[SevenNet-0 (machine-learned potential)] pyrochlore Y2V2O7, (111)-plane biaxial strain: +1.5%: atomic volume = 12.0 Å³ per atom
[MACE-MPA-0 (machine-learned potential)] Ga2B4AsSb5 (space group Pmm2): atomic volume = 20.7 Å³ per atom
[r²SCAN] MgPb2SnS4 (space group #12): atomic volume = 24.0 Å³ per atom
[GGA-PBEsol] Y4HfSi3O14 (space group #166): atomic volume = 10.8 Å³ per atom
[r2SCAN+D3(BJ)] C16H10ZnN4O2 (space group #2), 1 GPa: atomic volume = 9.2 Å³ per atom
[HSE] Na2ZrSeO6 (space group #148), (0001)-plane biaxial strain: -2%: atomic volume = 10.7 Å³ per atom
[GGA-PBEsol] AlB2-type HfB2 (space group P6/mmm): atomic volume = 9.8 Å³ per atom; vs experimental value: volume 9.90 Å³/atom (diffraction)
[GGA-PBEsol] GaB5N3Sb3 (space group #8): atomic volume = 14.8 Å³ per atom
[r2SCAN+D4] MgS (space group P3m1): atomic volume = 22.5 Å³ per atom; vs experimental value: MgS (Fm-3m): volume 17.61 Å³/atom (diffraction)
[MS0] CrNi6Pb (space group #123) (remark: doubtful): atomic volume = 12.1 Å³ per atom
[GGA-PBEsol] PdBiSn (space group R3m): atomic volume = 23.6 Å³ per atom
[r²SCAN] Mo2Ru3 (space group #139): atomic volume = 14.9 Å³ per atom
[r²SCAN] Mg2Mo4NiRh5 (space group #139): atomic volume = 14.4 Å³ per atom
[AM05] HfPdSb (space group #189): atomic volume = 19.2 Å³ per atom
[GGA-PBEsol] ScFeSb (space group #186), spin polarization neglected: atomic volume = 17.2 Å³ per atom
[PET-MAD-S 1.6 (machine-learned potential)] AgIn3As2Te2 (space group #115): atomic volume = 31.1 Å³ per atom